Simulation summary

As measured, C4Cl6Ge2O4Ru (P21/c) at ambient pressure has a volume of 22.58 Å³/atom (diffraction).
Task: estimate the rVV10 result for monoclinic C$_{4}$Cl$_{6}$Ge$_{2}$O$_{4}$Ru [P2$_{1}$/c] (at a pressure of 2 GPa).
Answer: volume 19.2 Å³/atom

As measured, unstrained Li2SrNb2O7 (I4/mmm) has a volume of 11.76 Å³/atom (diffraction).
Q: What does PBEsol give for Ruddlesden–Popper Li$_{2}$SrNb$_{2}$O$_{7}$ [I4/mmm] (+1% equibiaxial strain in (001))?
A: The volume is 11.7 Å³/atom.

Task: estimate the r2SCAN result for delafossite YCuO2 [R-3m] (+2.4% biaxial strain in the (10-10) plane).
Answer: volume 15.8 Å³/atom

Task: estimate the PBEsol result for tetragonal Os$_{4}$Pd$_{5}$ [I4/mmm].
Answer: volume 14.3 Å³/atom